Formula & Symmetry & Case & Functional & Remark & Result & measured \\
\hline
Zr$_5$Se$_6$Te$_4$ & P$\bar{3}$m1 & +0.5% biaxial strain in the (0001) plane & rVV10 & - & average volume per atom 28 Å³/atom & - \\
Sr$_3$Ga$_3$Ge$_2$NbO$_{14}$ & P321 & - & HSE06 & - & a-axis length 8.415 Å; lattice constant c 5.121 Å; calculated density 4.940 g/cm³; mean NN distance 1.890 Å & - \\
AlCu$_2$Ti & P6$_3$/mmc & +1.5% biaxial strain in the (0001) plane & EAM (force field) & - & average volume per atom 16 Å³/atom & unstrained AlCu2Ti (Fm-3m): volume 13.66 Å³/atom (diffraction) \\
Re$_2$HfS$_3$Se$_2$Te & Cm & -1.6% biaxial strain in the (001) plane & r²SCAN+rVV10 & - & calculated direct band gap 1.011 eV & - \\
Sn$_4$SeS$_3$ & Cm & Cm order with 50% unlike pairs & GW (G0W0 from HSE06) & - & calculated band gap 0.7 eV & SnS0.75Se0.25 (alloy, orthorhombic, Pnma): smallest direct gap 1.2 eV (film, UV-Vis transmission) \\
SbSeI & P63mc & - & MACE-MPA-0+D3(BJ) (machine-learned potential) & - & formation energy per atom -0.5 eV atom⁻¹ & SbSeI (Pnma): formation enthalpy -77.31 kJ/mol, or -0.2671 eV/atom (powder, 298 K, electromotive force) \\
Ag$_3$CdTi$_4$Zr$_4$ & I4mm & - & AM05 & - & electronic density of states near the Fermi level (within about 0.4 eV) 0.942 states/eV per atom & - \\
LuNbO$_4$ (lutetium niobate) & I4$_1$/amd & - & MACE-MPA-0+D3(BJ) (machine-learned potential) & without LO-TO splitting & maximum zone-center phonon frequency (no LO-TO splitting) 900 cm-1 & - \\
WSi$_2$ (tungsten disilicide) & Pnma & +1.6% biaxial strain in the (001) plane, other dimensions held & HSE06 & - & calculated band gap 0.0 eV & WSi2 (hexagonal, P6222): band gap 0.4 eV (film, resistivity vs temperature) \\
C40H42 & P-1 & - & PET-OMAD-S+D3(BJ) (machine-learned potential) & doubtful: it relaxed to a cell whose proportions differ from the given one's by over 8% & average volume per atom 8 Å³/atom & volume 9.24 Å³/atom (100 K, diffraction) \\
HfYGe & P4/nmm & - & PBEsol & without LO-TO splitting & maximum zone-center phonon frequency (no LO-TO splitting) 181 cm-1 & - \\
LuLaMgO$_4$ & Aem2 & at 6 GPa & SevenNet-l3i5+D3(BJ) (machine-learned potential) & - & average volume per atom 12 Å³/atom & - \\
Sb$_2$O$_3$ (antimony trioxide) & P6$_3$mc & at 12 GPa & SOGGA11-X & - & calculated band gap 3.0 eV & Sb2O3 (phase not stated) at ambient pressure: band gap 4.2 eV \\
Te & P41 & - & GW (G0W0 from r²SCAN) & - & calculated direct band gap 0.996 eV & Te (P3121): band gap 0.33 eV \\
beta-molybdenum digermanide & - & -2.4% biaxial strain in the (100) plane & r2SCAN & - & electronic density of states near the Fermi level (within about 0.2 eV) 0.141 states/eV per atom; total energy per atom referenced to zero strain 23.16 meV per atom; average of the two in-plane principal stresses (tension taken as positive) -10.50 GPa & - \\
A15 RhCr$_3$ & Pm$\bar{3}$n & +4.5% shear strain between [110] and [001] & r²SCAN+SOC & - & calculated band gap 0.0 eV & unstrained RhCr3 (A15, Pm-3n): band gap 0 eV (a metal, no gap) \\
Ni$_4$RhTa & F$\bar{4}$3m & -2% biaxial strain in the (111) plane & HSE06 & - & average volume per atom 12 Å³/atom & - \\
Sr4Zr3O10 & I4/mmm & - & HSE06 & - & a-axis length 4.136 Å; lattice constant c 29.20 Å; calculated density 5.213 g/cm³; mean NN distance 2.205 Å; shortest Zr–X distance (X in the first shell) 2.066 Å; longest Zr bond length in the first coordination shell 2.098 Å & - \\
Ni5PdAl2 & I4/mmm & - & PBEsol & - & average volume per atom 12 Å³/atom & - \\
MgSnTe2 & P4/nmm & - & PET-OMAD-S (machine-learned potential) & - & elastic stiffness coefficient c$_{44}$ 14.39 GPa; ν$_H$ 0.272; longitudinal acoustic velocity (polycrystalline average) 3.675 km s⁻¹; aggregate shear-wave velocity V$_S$ 2.057 km s⁻¹; Debye temperature Θ$_D$ from the average sound velocity 223.2 K & - \\
MgVO3 & Cmcm & -3% biaxial strain in the (010) plane & MACE-MPA-0 (machine-learned potential) & - & total energy per atom referenced to zero strain 14.35 meV per atom; average of the two in-plane principal stresses (tension taken as positive) -5.314 GPa & - \\
CrRaS$_2$ & P4/nmm & +1.5% biaxial strain in the (001) plane & HSE06 & - & maximum local spin moment 3.450 μB & - \\
rock-salt tungsten carbide & - & - & BLYP & without LO-TO splitting & maximum zone-center phonon frequency (no LO-TO splitting) 327 cm-1 & - \\
SnZrSe$_2$S$_2$ & P$\bar{4}$ & +1.6% biaxial strain in the (110) plane & r2SCAN & - & calculated direct band gap 1.359 eV & - \\